## Pt2Mo-type VNi₂ (Immm), uniaxial strain ∥ [100]: -2%
SCAN results
density of states within about 0.2 eV of the Fermi level: 0.771 states/eV per atom
mean Fermi velocity: 3.866 10⁵ m/s

## HfZrNb₄ (F-43m), lattice fixed to that of HfZrW₄
r2SCAN results
density of states within about 0.2 eV of the Fermi level: 1.499 states/eV per atom

## CoGe (P6₃/mmc)
PW91 results
density of states within about 0.2 eV of the Fermi level: 0.550 states/eV per atom
mean Fermi velocity: 5.037 10⁵ m/s

## CuZr (Pm-3m), +1% uniaxial strain along [110], other dimensions held
PBEsol results
density of states within about 0.2 eV of the Fermi level: 1.379 states/eV per atom
mean Fermi velocity: 2.932 10⁵ m/s
energy relative to the unstrained cell: 0.751 meV/atom
uniaxial stress, positive in tension: 1.775 GPa

## SnGeSe₄ (P2/m)
LDA results
remark: doubtful
density of states within about 0.2 eV of the Fermi level: 0.159 states/eV per atom

## CoPdNi₂ (C2/m), ε = +2% along [100], all other strain components zero
PBE results
density of states within about 0.2 eV of the Fermi level: 1.283 states/eV per atom
mean Fermi velocity: 2.517 10⁵ m/s
spin polarisation near the Fermi level: -76.26 %
largest spin moment on one atom: 1.854 μB
energy relative to the unstrained cell: 4.491 meV/atom
uniaxial stress, positive in tension: 6.102 GPa

## VOCl (Pmmn), -2.4% biaxial strain in the (001) plane, other dimensions held
LDA results
density of states within about 0.2 eV of the Fermi level: 1.032 states/eV per atom
spin polarisation near the Fermi level: 100 %
largest spin moment on one atom: 1.788 μB
measured: unstrained VOCl (Pmmn): ordered moment = 1.3 μB (for V, 2 K, neutron powder diffraction)

## NiAl₂ (Immm)
r2SCAN results
density of states within about 0.2 eV of the Fermi level: 0.263 states/eV per atom
mean Fermi velocity: 7.525 10⁵ m/s